{"formula": "HfSe2", "case": "isolated sheet, -0.8% biaxial strain in its plane", "xc": "DFT (PBE)", "electron affinity χ [eV]": 5.08}
{"formula": "Al3InP2Sb2", "sg": "R3m", "xc": "r2SCAN meta-GGA", "computed bandgap energy [eV]": 0.90}
{"formula": "Sn2ZrHfPb4O12", "sg": "Amm2", "case": "+1% biaxial strain in the (100) plane", "xc": "r2SCAN meta-GGA", "computed bandgap energy [eV]": 2.79}
{"formula": "Hf2CoNi2Si4", "sg": "Imm2", "case": "at 6 GPa", "xc": "DFT (PBE)", "largest Ni–ligand distance in the first coordination shell [Å]": 2.801, "volumetric change [%]": -8.858}
{"formula": "V2GaAlSe8", "sg": "C2", "case": "+1.5% biaxial strain in the (001) plane", "xc": "DFT (PBEsol)", "cell length a [Å]": 7.825, "b lattice parameter [Å]": 10.31, "unit-cell edge length c [Å]": 7.638, "mass density [g/cc]": 4.477, "average nearest-neighbor distance ⟨dNN⟩ [Å]": 2.302, "shortest Se–neighbor distance in the first coordination shell [Å]": 2.278}
{"formula": "AlIn2GaAs2Bi2", "sg": "Pmm2", "xc": "DFT (PBEsol)", "arithmetic mean of the Voigt and Reuss shear moduli [GPa]": 22.05, "Young's modulus (Voigt–Reuss–Hill average) [GPa]": 57.41, "Poisson's ratio (Voigt–Reuss–Hill average)": 0.302, "polycrystalline longitudinal sound velocity [km/s]": 3.531, "transverse sound velocity vt of the polycrystalline aggregate [km/s]": 1.882, "ΘD (elastic) [K]": 201.9}
{"formula": "AlIn4P2Sb3", "sg": "Imm2", "case": "-0.5% biaxial strain in the (001) plane", "xc": "r2SCAN meta-GGA", "largest Al–ligand distance in the first coordination shell [Å]": 2.662, "out-of-plane strain normal to (001) [%]": 0.528}
{"formula": "wurtzite ZnS", "sg": "P63mc", "xc": "PBEsol+D3(BJ)", "remark": "without LO-TO splitting", "highest-frequency Γ mode without LO–TO splitting [cm^-1]": 352, "observed": "ZnS (F-43m): highest zone-centre phonon = 277 cm⁻¹ (Raman scattering at room temperature)"}
{"formula": "LiSbHf2O6", "sg": "I-42m", "case": "at 2 GPa", "xc": "DFT (PBE)", "directional harmonic mean hole mass ⟨1/mh*⟩⁻¹ [mₑ]": 1.349}
{"formula": "SnGeSi14", "sg": "P-4m2", "xc": "r2SCAN meta-GGA", "cell length a [Å]": 7.813, "unit-cell edge length c [Å]": 5.512, "mass density [g/cc]": 2.884, "average nearest-neighbor distance ⟨dNN⟩ [Å]": 2.374}
{"formula": "In4ThC4", "sg": "I4/m", "xc": "r2SCAN meta-GGA", "mass density [g/cc]": 8.333, "average nearest-neighbor distance ⟨dNN⟩ [Å]": 2.281, "cell length a [Å]": 9.102, "unit-cell edge length c [Å]": 3.556, "avg. NN distance at the In site (4 neighbors) [Å]": 2.318}
{"formula": "monoclinic InSe", "case": "+3.6% biaxial strain in the (001) plane, other dimensions held", "xc": "PET-MAD-S 1.6+D3(BJ) (machine-learned potential)", "remark": "doubtful: it relaxed to a cell whose proportions differ from the given one's by over 8%", "lowest optical phonon frequency at Γ (imaginary shown as negative) [cm^-1]": 62.78}
{"formula": "D022 Al3Nb", "xc": "PW91", "volume per atom [Å³ per atom]": 16.1}
{"formula": "ZrSSe", "case": "isolated sheet", "xc": "DFT (PBEsol)", "lowest optical phonon frequency at Γ (imaginary shown as negative) [cm^-1]": 116.3}
{"formula": "Y2GaAl3N6", "sg": "Cm", "xc": "PBE0@PBE", "computed bandgap energy [eV]": 4.08}
{"formula": "Cs5RbF6", "sg": "P-3m1", "xc": "DFT (PBEsol)", "lowest optical phonon frequency at Γ (imaginary shown as negative) [cm^-1]": 26.04, "one-third of the trace of the high-frequency dielectric tensor": 2.385}
{"formula": "CdGe2ZnO4", "sg": "P4mm", "case": "at 3 GPa", "xc": "optB88-vdW", "volume per atom [Å³ per atom]": 13.6}
{"formula": "half-Heusler BiPtDy", "xc": "TPSS", "magnetic moment per atom [μB/atom]": 1.62}
{"formula": "Al2YLaO6", "sg": "I-42m", "case": "at 4 GPa", "xc": "DFT (PBEsol)", "cell length a [Å]": 5.230, "unit-cell edge length c [Å]": 7.519, "mass density [g/cc]": 6.099, "average nearest-neighbor distance ⟨dNN⟩ [Å]": 1.985, "shortest Y–neighbor distance in the first coordination shell [Å]": 2.312, "largest Y–ligand distance in the first coordination shell [Å]": 2.312}
{"formula": "Ni3Fe", "sg": "I4/mmm", "case": "-1.2% biaxial strain in the (001) plane", "xc": "EAM (force field)", "volume per atom [Å³ per atom]": 10.4, "observed": "unstrained Ni3Fe (Pm-3m): volume = 11.14 Å³/atom (diffraction)"}
{"formula": "SnSiGe2", "sg": "P3m1", "case": "+1.5% uniaxial strain along [11-20]", "xc": "PET-OMat-S (machine-learned potential)", "energy difference ΔE with respect to the unstrained lattice [meV/atom]": 1.495, "uniaxial stress σ (positive in tension) [GPa]": 1.286}
{"formula": "CdZnSe2", "sg": "R3m", "xc": "optB88-vdW", "volume per atom [Å³ per atom]": 27.0}
{"formula": "In5As4Sb", "sg": "R3m", "xc": "MACE-MPA-0+D3(BJ) (machine-learned potential)", "remark": "without LO-TO splitting", "highest-frequency Γ mode without LO–TO splitting [cm^-1]": 220}
{"formula": "AlNb2C MAX phase", "sg": "P6_3/mmc", "case": "-0.75% biaxial strain in the (0001) plane", "xc": "PET-OMat-S (machine-learned potential)", "volume per atom [Å³ per atom]": 14.7}